compound; symmetry; case; lab value; functional; remark; result
CsLi3S2; P-3m1; -; -; SCAN; -; "calculated largest Eg near the Fermi energy 3.039 eV; calculated electronic gap between occupied and empty levels 3.039 eV"
HfTiO4; P21; (100) surface, 14.6 Å film; -; PET-OMat-S (machine-learned potential); -; E_surf 1.22 J m-2
MnS; Fm-3m; (001) surface, 7.4 Å film; -; LDA (VWN); not the ground state; "DOS near EF (about ±0.2 eV) 0.576 states/eV per atom; near-EF spin polarization 7.21 %; highest spin moment of any atom 3.972 μB"
trigonal TiWTaC₃(112̄0); P3m1, No. 156; 6.2 Å film; -; DFT (PBEsol); -; DOS near EF (about ±0.2 eV) 0.434 states/eV per atom
rhombohedral Al₃GaO₆; R3, No. 146; substitutional Zr on the Ga site (Zr(Ga)), 1 in 4; -; DFT (PBEsol); -; "unit cell dimension a 4.886 Å; c lattice constant 13.17 Å; avg. dopant–NN distance (6 neighbors) 2.127 Å; change in average atomic volume 2.713 %"
trigonal MgZnO₂(112̄0); P3m1, No. 156; 4.9 Å film; MgZnO2 (alloy, P63mc): band gap 4.5 eV (film); DFT (PBEsol); -; calculated direct band gap 2.138 eV
trigonal InBP₂(112̄0); P3m1, No. 156; 7.2 Å film; -; DFT (r2SCAN); -; conduction band minimum below the vacuum level 4.15 eV
Pd; -; thin (110)-oriented layer, about 8 Å thick, with Cu for the outermost Pd; -; DFT (PBE); -; "average nearest-neighbor distance 2.578 Å; vertical distance between the top and bottom atoms 6.468 Å; distance from a substituent to the closest unsubstituted atom of the slab 2.551 Å"
Bi2Sb4Se9; -; sheet; -; DFT (PBEsol); -; conduction band minimum below the vacuum level 4.97 eV
Nowotny–Juza LiZnP(110); -; 10.2 Å film; bulk LiZnP (half-Heusler, F-43m): band gap 2.04 eV; PBE0@PBE; -; calculated VBM–CBM gap 2.64 eV
chalcostibite CuSbS₂(100); Pnma, No. 62; 9.0 Å film; CuSbS2 (Pnma): electron affinity 3.43 eV (XPS); DFT (r2SCAN); -; conduction band minimum below the vacuum level 4.72 eV
L12 FeNi₃(111); -; 4.0 Å film; -; DFT (PBEsol); -; electron work function 5.13 eV
rutile-type ZrO₂; P4₂/mnm, No. 136; -; ZrO2 (baddeleyite, P21/c): formation enthalpy -1097.5 kJ/mol (298.15 K); DFT (PBEsol); -; formation energy -3.48 eV/atom
CdAl2S4; I-4; Ga substituting for Al (site 1 of 2), 1 in 10; undoped CdAl2S4 (tetragonal, I-4): band gap 4.2 eV (approximate); PBE0@PBE; -; "calculated largest Eg near the Fermi energy 4.811 eV; calculated electronic gap between occupied and empty levels 4.811 eV"
Ru2Si; Pnma; -; -; PET-OMAD-S (machine-learned potential); -; volume 12.8 A^3/atom
trigonal GaBSb₂; P3m1, No. 156; substitutional Pb on the Ga site (Pb(Ga)), 11.1% Pb; -; DFT (PBEsol); -; DOS near EF (about ±0.4 eV) 0.202 states/eV per atom
tetragonal TiNbRu₄Al₂; P4/mmm, No. 123; substitutional Si on the Al site (Si(Al)) (site 1 of 2), 1 in 8; -; DFT (r2SCAN); -; DOS near EF (about ±0.4 eV) 0.533 states/eV per atom
monoclinic SnGeBiSb₃Te₈; Pm, No. 6; -; -; DFT (PBE); -; volume 32.1 A^3/atom
2H-SnS2; P-3m1; -; -; PBE+D3; -; volume 23.2 A^3/atom
InGaTe₂; -; neutral In vacancy (V(In)) (site 2 of 2) in a sheet, 36-atom cell, from the pure elements; -; DFT (PBEsol); doubtful: it includes the strain energy of another functional's geometry; E_form 2.51 eV
Al5P2As3; I-4m2; -; -; PET-MAD-S 1.6+D3(BJ) (machine-learned potential); -; volume 21.6 A^3/atom
orthorhombic LiMnVO₄; Cmcm, No. 63; -; volume 11.45 Å³/atom (297 K, diffraction); DFT (r2SCAN); not the ground state; volume 11.2 A^3/atom
GeBi2SeTe3; R3m; sheet, 1 layer; -; vdW-DF-C09; -; cleaving energy 0.49 J m-2
BaPd2As2; P2/m; neutral As vacancy, 30-atom cell, from the pure elements; -; PET-OMat-S (machine-learned potential); doubtful: it relaxed to a cell whose proportions differ from the given one's by over 8%; E_form 1.41 eV